First-principles data

r2SCAN+U gives SrNiO3 [C2/m] (remark: the magnetic order is undecided) a largest atomic magnetic moment of 0.80 μ_B, a saturation magnetization of 0.00 T and an energetic preference for ferromagnetism over the lowest-lying alternative ordering of 0.0 meV per magnetic atom.

r2SCAN meta-GGA predicts that the (0001) surface of Th5Be4Ga2Ge2Si3 [P3m1, no. 156] (remark: on the second side of (0001), next to Ga) has a r2SCAN E_act for surface dissociation of H2 (gas-phase initial state) of 0.81 eV, a final-state energy for H2 dissociation onto adjacent sites (r2SCAN) of -0.29 eV and a r2SCAN TS energy for H2 dissociation relative to the gas-phase molecule and clean surface of 0.81 eV.

the study of a defect (r2SCAN, against HSE06's band edges) gives boron-site beryllium (BeB) in wurtzite BP [P6_3mc, no. 186] an E_f(defect) at EF = (EV + EC)/2 for the most favorable chemical potentials of 0.56 eV.

r2SCAN+rVV10 gives Li3NbS4 [I-42m] a mean atomic volume of 21 Å³ per atom.

HSE06 hybrid DFT gives Gd3H2C3O11 [P3] (remark: the magnetic order is undecided) a magnetic moment per atom of 0.4 Bohr magnetons per atom.

r2SCAN+rVV10 predicts that the (01-11) surface of CuGe10MoTe8Se4 [P3m1, no. 156] has a surface formation energy of 0.5 J m-2.

r2SCAN meta-GGA predicts that the (1 1 2) surface of Ba2LaReO6 [C2/m, no. 12] (remark: on (112), with the saddle 0.01 eV below the gas) has a r2SCAN E_act for surface dissociation of H2 (gas-phase initial state) of 0 eV.

DFT (PBEsol) gives Mg4MnRh6P6 [Im-3m] a largest atomic magnetic moment of 0.85 μ_B, a saturation magnetization of 0.03 T, an abs(P(EF)) of 32 % and an energetic preference for ferromagnetism over the lowest-lying alternative ordering of 7 meV per magnetic atom.

r2SCAN meta-GGA gives the (0 0 1) surface of BaRuSi [P4/nmm, no. 129] a surface formation energy of 0.2 J m-2.

r2SCAN meta-GGA predicts that AgZnSn2As4 [I-4, no. 82] has a heat of formation of -0.1 eV per atom.

r2SCAN+U+rVV10 gives GdAlTi15Ge15O48 [R3, no. 146] a bulk modulus B0 of 56 GPa.

r2SCAN+rVV10 gives LiAuF6 [R-3, no. 148] a bulk modulus B0 of 33 GPa.

DFT (PBEsol) predicts that the (01-12) surface of Ti2Al2N [P-3m1, no. 164] has a work function of 3.9 eV.

r2SCAN+rVV10 predicts that ThTeSe [P-62m, no. 189] has a bulk modulus B0 of 84 GPa.

r2SCAN meta-GGA gives Si39C41 [I-4, no. 82] a crystallographic density Dx of 3.23 g/cm3, an E_hull (compound itself excluded from the hull) of 41 meV/atom and an E_coh of 6.43 eV per atom.

r2SCAN meta-GGA predicts that HfIn [Cmcm, no. 63] has a mean atomic volume of 22 Å³ per atom.

HSE06 hybrid DFT predicts that Na3SbO [P1, no. 1] has a calculated bandgap of 1.7 eV.

evGW0 gives SnAs2O7 [C2, no. 5] a calculated bandgap of 5.8 eV.

HSE06 hybrid DFT predicts that KNb3O8 [Cmcm, no. 63] has a mean atomic volume of 15 Å³ per atom. When it is measured, the volume is 14.91 Å³/atom (diffraction).

HSE06, as a correction to r2SCAN predicts that the (0 0 1) surface of CsLaTh2O6 [C2/m, no. 12] has a HSE06 E_vac − E_VBM at the most stable surface of 2.56 eV and an E_vac − EC (HSE06) of -1.68 eV.

r2SCAN meta-GGA gives the (0001) surface of 1T-HfTe2 [P-3m1, no. 164] (slab: large) a r²SCAN ΔE_ads(H) of 1.11 eV, a r²SCAN adsorption energy of OOH of 4.80 eV and an E_ads(H) − E_ads(OOH) (r²SCAN) of -3.69 eV.

r2SCAN+D4 gives stibioclaudetite (SbAsO3) [P2_1/c, no. 14] a crystallographic density Dx of 5.05 g/cm3 and an E_hull (compound itself excluded from the hull) of -18 meV/atom.

r2SCAN meta-GGA predicts that RbTiO3 [P-1, no. 2] has a bulk modulus B0 of 64 GPa.

r2SCAN meta-GGA gives Hf9Pd4Pt [P4/mmm] a crystallographic density Dx of 13.78 g/cm3, an E_coh of 6.25 eV per atom and a DOS(EF) of 0.681 per eV per atom.